Calculated properties

Calculations on Ag2O (silver oxide) (Fm-3m) with PBEsol0 (remark: doubtful: the run may have ended in a false, metastable or unconverged electronic or spin state) yield a calculated band gap of 0.6 eV. As measured, Ag2O (Pn-3m) has a band gap of 1.35 eV (approximate).
Calculations on Nb4S7Se (Cm) with HISS yield a calculated band gap of 0.0 eV.
With HSE06, we obtain for ZnPdRhCd (F-43m) (on the lattice of MgRhPdZn) a calculated band gap of 0.0 eV.
Calculations on AgAlS2 (silver aluminum sulfide) (R-3m) (+1% biaxial strain in the (0001) plane) with DD-RSH-CAM yield a calculated band gap of 3.0 eV. Experiment gives unstrained AgAlS2 (I-42d) a band gap of 3.13 eV (single crystal, room-temperature gap).
With HSE06, we obtain for PB3O6 (C2) a calculated band gap of 6.1 eV.
Calculations on LuSi2NbO8 (I-4) (on the lattice of ScSi2NbO8) with DSH+SOC yield a calculated band gap of 5.5 eV.
With HSE06, we obtain for spinel CdIn2O4 (Fd-3m) a calculated band gap of 2.5 eV.
Calculations on Cu3TaSe2Te2 (Cmm2) with evGW0@r2SCAN yield a calculated band gap of 2.1 eV.
Calculations on GaAl3P3Sb (Cm) (-2% uniaxial strain along [010]) with HISS yield a calculated band gap of 1.2 eV.
Calculations on Zr4SiGe3Te2Se2 (Fmm2) with r²SCAN yield a calculated band gap of 0.0 eV.
With N12, we obtain for Cs6OTe2 (Fm-3m) a calculated band gap of 1.5 eV.
Calculations on B4PAsSb2 (Pmm2) with rSCAN yield a calculated band gap of 0.4 eV.
Calculations on ZrO2 (zirconia) (P42/nmc) (+2% uniaxial strain along [001]) with r²SCAN yield a calculated band gap of 4.7 eV. Experimentally, unstrained ZrO2 (tetragonal, P42/nmc) has a band gap of 5.8 eV.
With HSE06, we obtain for TiBi2ZnO6 (R3) a calculated band gap of 4.1 eV.
Calculations on double perovskite La2MgGeO6 with HSE12+SOC yield a calculated band gap of 6.6 eV.
Calculations on KSrHgAs (F-43m) (on the lattice of KSrHgSb) with DD-PBE0 yield a calculated band gap of 1.0 eV.